formula & symmetry & system & theory & remark & result & experiment \\
\hline
ordered Ba$_{0.5}$Sr$_{0.5}$RuO$_3$ & Amm2 & - & revPBE & - & atomic volume 13 Å³/atom & - \\
Pb3HfZrTiO9 & P3m1 & - & DFT (PBE) & - & conduction-band effective mass 1.46 m_e & - \\
ordered Ga$_{1.5}$In$_{0.5}$O$_3$ & R3 & - & r2SCAN meta-GGA & - & G$_{VRH}$ 89.32 GPa; isotropic Young's modulus in the Voigt–Reuss–Hill (VRH) scheme 234.9 GPa; C$_{11}$ 373.8 GPa; C$_{12}$ 178.0 GPa; C$_{13}$ 125.5 GPa & - \\
PbWSe$_4$ & I4$_1$/a & - & DFT (PBEsol) & - & theoretical E$_g$^dir 0.542 eV & - \\
Ni$_3$In$_2$Bi$_2$ & C2/m & +1.2% isotropic strain within the (010) plane & DFT (PBEsol) & - & lattice constant a 12.71 angstrom; b-axis lattice constant 4.085 angstrom; cell parameter along the c axis 5.443 angstrom; density ρ 10.18 g/cm3; average distance from each atom to its closest neighbor 2.611 angstrom; shortest bond length from Ni to its first coordination sphere 2.585 angstrom & - \\
LaRu3As2 & P6/mmm & - & DFT-LDA & - & N(E) within ~0.2 eV of E$_F$ 0.663 states/eV per atom & - \\
ZnSbAsO & P4/nmm & at 6 gigapascals & r2SCAN meta-GGA & - & relative volume change -6.226 % & - \\
ordered InP$_{0.5}$As$_{0.5}$ & P$\bar{4}$m2 & - & r2SCAN meta-GGA & - & G$_{VRH}$ 32.13 GPa; isotropic Young's modulus in the Voigt–Reuss–Hill (VRH) scheme 82.47 GPa; C$_{11}$ 113.8 GPa; C$_{12}$ 27.17 GPa; C$_{13}$ 49.46 GPa & - \\
CsPbCl$_2$Br perovskite & P4/mmm & -3% [100] uniaxial strain, lateral dimensions fixed & DFT (PBEsol) & - & lowest q = 0 optical phonon frequency ν$_{opt}$ (minus sign if imaginary) -57.52 1/cm & - \\
Ag$_2$CuBi & P3m1 & - & DFT (PBE) & - & atomic volume 21 Å³/atom & - \\
GaAlO$_3$ & Cm & -1.5% isotropic strain within the (100) plane & DFT (PBE) & - & theoretical band gap 3.3 eV & GaAlO3 (alloy, R-3c): band gap = 6.45 eV (film, XPS energy-loss onset) \\
HfVSe4 & P2/m & - & DFT-LDA & - & magnetization M 0.2 Bohr magnetons per atom & - \\
CoCuSi$_2$ & Pmn2$_1$ & - & DFT (PBE) & - & N(E) within ~0.2 eV of E$_F$ 0.383 states/eV per atom & - \\
AgCu$_5$Sn$_2$ & Pm & +0.75% axial strain in the [100] direction & DFT-LDA & - & N(E) within ~0.2 eV of E$_F$ 0.263 states/eV per atom; E$_{strain}$ 0.122 meV/atom; uniaxial stress (tension positive) 0.413 GPa & - \\
TaN & P63mc & - & DFT-LDA & - & N(E) within ~0.2 eV of E$_F$ 0.215 states/eV per atom & - \\
Ta$_3$VO$_{10}$ & Pm & +0.8% isotropic strain within the (001) plane & DFT (PBEsol) & doubtful: the cells may differ in a second way, such as a distortion that only some of them made, so their differences needn't come from the stated change & E$_{strain}$ 1.882 meV/atom; mean in-plane stress σ$_∥$ (positive = tensile) 2.809 GPa & - \\
rutile GeO$_2$ & P4$_2$/mnm & - & DFT (PBEsol) & - & G$_{VRH}$ 133.8 GPa; isotropic Young's modulus in the Voigt–Reuss–Hill (VRH) scheme 338.8 GPa; C$_{11}$ 301.7 GPa; C$_{13}$ 174.7 GPa; C$_{33}$ 554.5 GPa; C$_{44}$ 145.3 GPa & shear modulus = 150.9 GPa (rutile, 293 K, Hill average of single-crystal elastic constants, ultrasonic pulse), Young's modulus = 378 GPa (tetragonal, isotropic average), C11 = 337.2 GPa (single crystal, ultrasonics), C13 = 187.4 GPa (single crystal, ultrasonics), C33 = 599.4 GPa (single crystal, ultrasonics), C44 = 161.5 GPa (single crystal, ultrasonics) \\
ZnCdGaAl3O8 & R3m & - & AM05 & - & conduction-band effective mass 0.30 m_e & - \\
ordered In$_{0.5}$Ga$_{0.25}$Al$_{0.25}$Sb & P3m1 & - & r2SCAN meta-GGA & doubtful & N(E) within ~0.2 eV of E$_F$ 0.017 states/eV per atom & - \\
ordered InTe$_{0.5}$Se$_{0.25}$S$_{0.25}$ & P3m1 & - & MACE-MPA-0+D3(BJ) (machine-learned potential) & - & atomic volume 32 Å³/atom & - \\
AlBN$_2$ & Amm2 & at 0.5 gigapascals & r2SCAN meta-GGA & - & conduction-band effective mass 0.45 m_e & - \\
MnNbGe$_2$ & P2$_1$ & - & DFT (PBEsol) & - & atomic volume 15 Å³/atom & - \\
LuGaSn & Imma & at 4.5 GPa & DFT (PBE) & - & lattice constant a 5.322 angstrom; b-axis lattice constant 6.206 angstrom; cell parameter along the c axis 7.850 angstrom; density ρ 9.311 g/cm3; average distance from each atom to its closest neighbor 2.876 angstrom; shortest bond length from Sn to its first coordination sphere 2.833 angstrom & - \\
YInN$_2$ & P4/mmm & -2% isotropic strain within the (001) plane & r2SCAN meta-GGA & - & atomic volume 13 Å³/atom & - \\